compound & space group & case & method & remark & result & experiment \\
\hline
monoclinic NiPt$_{2}$CoGe$_{4}$ & Pm, no. 6 & ε_[100] = -0.8%, uniaxial & PET-OMat-S (machine-learned potential) & - & volume per atom 15 Å³ per atom & - \\
ZrHfC2 & P4/mmm & - & PET-OMAD-S (machine-learned potential) & - & ΔE$_{f}$ -1.0 eV atom⁻¹ & - \\
low cristobalite (SiO$_{2}$) & - & - & DFT (PBE) & - & volume per atom 15 Å³ per atom & volume 14.27 Å³/atom (diffraction) \\
CdCl$_{2}$ & - & 2D slab, +3% in-plane uniaxial strain perpendicular to the shortest lattice vector & DFT (PBE) & - & strain energy E$_{s}$ 2.555 meV/atom; 2D uniaxial stress σ (positive in tension) 0.670 N/m & - \\
monoclinic Mo$_{2}$TiHfSi$_{4}$ & Pm, no. 6 & - & PET-OMat-S (machine-learned potential) & - & Voigt–Reuss–Hill shear modulus 84.59 GPa; VRH Young's modulus 218.5 GPa; Hill-averaged Poisson ratio 0.291; aggregate compressional wave velocity V$_{P}$ 6.261 km/s; aggregate shear-wave velocity V$_{S}$ 3.397 km/s; Debye temperature derived from elastic moduli 457.3 K & - \\
Ruddlesden-Popper ZrBa$_{2}$O$_{4}$ & - & - & DFT (PBEsol) & doubtful: it includes the strain energy of another functional's geometry & ΔE$_{f}$ -3.2 eV atom⁻¹ & - \\
alpha-Ti & P6$_{3}$/mmc, no. 194 & - & DFT-LDA & - & volume per atom 16 Å³ per atom & volume 17.66 Å³/atom (diffraction) \\
orthorhombic PbCl$_{2}$ & - & (010) biaxial strain, ε = +3.6% & DFT (PBEsol) & doubtful: the k-points may have missed a band edge, or a crossing of bands & theoretical minimum direct band gap 3.863 eV & PbCl2 (Pnma): band gap 4.86 eV (probably a direct gap, at an unstated temperature, from optical spectra, on microcrystals embedded in NaCl) \\
monoclinic Rb$_{4}$Si$_{2}$GeCS$_{2}$ & Cm, no. 8 & ε_[100] = +1.6%, uniaxial & DFT (PBE) & - & m$_{e}$* 0.26 m_e & - \\
monoclinic NbTaLi$_{2}$O$_{6}$ & Cm, no. 8 & - & HSE06@PBE & - & theoretical minimum direct band gap 5.143 eV & - \\
tetragonal CuBiSeO & P4/nmm, no. 129 & (110) biaxial strain, ε = -3% & vdW-DF & - & theoretical band gap 0.3 eV & unstrained CuBiSeO (ZrSiCuAs type, P4/nmm): band gap 0.82 eV \\
cubic CdCsCl$_{3}$ & - & - & DFT (PBE) & without LO-TO splitting & ω$_{max}$(Γ) 204 cm-1 & - \\